Computed values

## Hf2Sn [I4/mcm, No. 140]
HSE06 results
volume: 22.2 Å³/atom

## ordered Hf0.5Ti0.5Se2 [P2/m, No. 10], at 2 GPa
vdW-DF2 results
DOS near E_F (about ±0.2 eV): 0.200 states/eV per atom

## NaHClBr [Cm, No. 8]
PBEsol results
volume: 25.6 Å³/atom

## Ti2TaW5 [C2/m, No. 12], under biaxial strain of +3% in the (001) plane
EAM (force field) results
volume: 17.1 Å³/atom

## γ-Si3N4 [Fd-3m], +3% biaxial strain in the (111) plane
HSE06 results
lowest optical phonon frequency at Γ (imaginary shown as negative): 301.8 cm⁻¹

## LaNi4Si [Cmmm]
r²SCAN results
bulk resistivity at room temperature: 26.3 μΩ·cm

## NaAgGa2S4 [I-42m, No. 121]
r²SCAN results
mass density: 3.741 g/cm3
average nearest-neighbor distance ⟨d_NN⟩: 2.378 Å
a-axis length: 5.272 Å
unit-cell edge length c: 12.73 Å
average of the 4 shortest interatomic distances from the Na site: 2.654 Å

## MgCdZn5Se7 [R3m, No. 160]
HSE06 results
volume: 24.4 Å³/atom

## CsLuSSe [R3m]
HSE06 results
theoretical E_gap: 2.86 eV

## SrS2 [C2/c, No. 15]
r²SCAN results
remark: without LO-TO splitting
highest-frequency Γ mode without LO–TO splitting: 468 cm⁻¹
expt.: SrS2 (C2/c): highest zone-centre phonon = 474 cm⁻¹ (nanostructure, Raman)

## MgCd2Se3 [Cmc2_1, No. 36]
r²SCAN results
formation energy from the elements: -1.00 eV/atom

## Pt2PdAl [Fmmm, No. 69]
vdW-DF3-opt1 results
remark: doubtful: it includes the strain energy of another functional's geometry
formation energy from the elements: -0.69 eV/atom